DFT results

Compound & Symmetry & Case & Method & Volume [Å³/atom] & experiment \\
\hline
MnSbO3 & C2/c & spins alternating (100) planes & DFT (PBE) & 13.3 & - \\
Al$_4$As$_2$PSb & Pm, monoclinic & uniaxially strained by +1.6% along [001] & GFN1-xTB (tight binding) & 22.4 & - \\
SnGe & R-3m & +2.25% uniaxial strain along [11-20] & DFT (PBE) & 30.3 & - \\
CaH$_3$Hg & R3c, rhombohedral & - & r2SCAN meta-GGA & 14.5 & - \\
SeSn$_3$Te$_2$ & C2/m, monoclinic & uniaxially strained by +1.6% along [010] & r2SCAN meta-GGA & 30.8 & - \\
In3Al2As5 & Cm & - & DFT (PBEsol) & 25.9 & - \\
InAlO3 & R3c & - & DFT (PBE) & 10.6 & - \\
Ba$_2$ClP & R-3m, rhombohedral & - & SevenNet-l3i5 (machine-learned potential) & 35.8 & volume = 35.15 Å³/atom (diffraction) \\
ZrTi4N5 & I4/m & +2% biaxial strain in the (001) plane & DFT (PBEsol) & 10.2 & - \\
PbSnSeTe & P4/mmm & - & DFT (PBEsol) & 30.1 & - \\
MnNa$_2$Sb$_2$Zn & P-4m2, tetragonal & (001) in-plane biaxial strain of +3% & DFT (PBE) & 25.4 & - \\
CdMg$_2$O$_4$Zn & P3m1, trigonal & P3m1 site ordering, fraction of unlike pairs = 30% & DFT (PBE) & 13.4 & - \\
K2ZrMoO6 & P4/mmm & at 2 GPa & r2SCAN meta-GGA & 13.1 & - \\
Pt & Fm-3m, cubic & - & DFT (PBE) & 15.6 & volume = 15.09 Å³/atom (diffraction) \\
tetrataenite (FeNi) & - & (001) in-plane biaxial strain of -0.5% & PET-OMat-S (machine-learned potential) & 11.1 & unstrained FeNi (P4/mmm): volume = 11.49 Å³/atom (diffraction) \\
O$_6$SnSrTi$_2$ & P4/mmm, tetragonal & at 4 GPa & DFT (PBE) & 12.1 & - \\